Computed values

Crystal, Space group, System, Theory, Remark, Theoretical smallest direct gap [eV], lab value
CeO2 (cerium dioxide), I41/amd, -, HSE, -, 3.493, "CeO2 (fluorite, Fm-3m): smallest direct gap = 3.37 eV (powder, diffuse reflectance)"
BiLiRb2Cl6, P4/mmm, -, GW (G₀W₀@PBE), -, 2.707, -
Ge3S2Se4, -, sheet, HSE, -, 0.560, -
PbSnO3 (lead metastannate), Pm-3m, lattice parameters set to PbTiO3 values, RPBE, -, 3.142, "unstrained PbSnO3 (Fd-3m): band gap = 2.8 eV (powder, UV-vis diffuse reflectance)"
NbBiS2Se2, -, "sheet, +4.5% in-plane biaxial strain", HSE06@PBE, -, 1.544, -
Cu3TeS3Cl, R3m, +1% isotropic strain within the (11-20) plane, DFT-LDA, -, 0.769, -
Cs2RbI3, I4/mmm, +1.5% uniaxial strain along [001], HSE06@PBE, -, 4.833, -
NaOH (sodium hydroxide), R3m, -, PBEsol+D3, -, 3.493, -
zinc-blende gallium arsenide, F-43m, [110]–[001] shear strain: +3%, HSE06@PBE, -, 1.117, unstrained GaAs (F-43m): band gap = 1.35 eV (direct)
wurtzite zinc oxide, -, [11-20]–[0001] shear strain: +1.5%, GW (G₀W₀@PBE), -, 2.073, "unstrained ZnO (wurtzite, P63mc): band gap = 3.2 eV"
zinc-blende MgSe, F-43m, -, GGA-PBEsol, -, 2.518, band gap = 4.0 eV (zincblende)
cubic barium zirconate, Pm-3m, -0.8% [111] uniaxial strain, HSEsol, -, 4.854, "unstrained BaZrO3 (cubic perovskite, Pm-3m): smallest direct gap = 4.86 eV (UV-visible transmittance)"
InSc2YN4, P4mm, at 2.5 gigapascals, HSE, -, 1.439, -
Ga3P2As, P-4m2, -, GGA-PBE, -, 1.392, -
Sn6C5Ge, R3, -, HSE06@PBE, -, 0.783, -
Ca2In2O5, Ima2, +0.5% biaxial strain in the (001) plane, r²SCAN, -, 1.391, -
HfSiO4 (hafnium silicate), F-43m, -, AM05, -, 5.387, -
YLiF2I2, R3m, -, PBE+D3(BJ), -, 1.680, -
GeSiO4, Fmmm, at 12 GPa, r2SCANh, -, 5.926, -
TiSi2C3, P3m1, -, HSE, -, 1.888, -
Sc3Ga2N5, C2/m, -, GGA-PBE, -, 1.379, -
ordered In0.5Al0.5P, P-4m2, +1% [001] uniaxial strain, PBE0@PBE, -, 3.174, "In0.5Al0.5P (alloy, F-43m): smallest direct gap = 2.69 eV (film, 5 K)"
NbN, I41md, -, HSEsol, -, 1.191, -
PbSiI6, C2, -, B3PW91, -, 1.931, -
Tl2TeCl6, Fm-3m, +1% uniaxial strain along [001], GGA-PBE, -, 2.443, -
ordered Sn0.125Ge0.125Si0.75, P-42m, at 6 gigapascals, r²SCAN, -, 0.180, -
ordered Hf0.25Ti0.75O2, P-4m2, -, PBE+rVV10L, -, 2.242, -
ordered In0.25Ga0.75P, P3m1, -, HSE, -, 1.628, -
WMo3S5Se3, P3m1, -1.6% isotropic strain within the (0001) plane, HSE06@PBE, -, 2.219, -
BaSrCa2Sn2, Pmn21, +1.8% shear strain between [001] and [100], HSE06@PBE, "doubtful: the step to a band edge, which was taken from another method's bands, may not hold here", 0.591, -
AlGaScN3, Imm2, -, LDA (VWN), -, 1.934, -
Al6ZnSiN8, Pm, +1.5% biaxial (010) strain at constant perpendicular cell length, PBE+D3, -, 3.624, -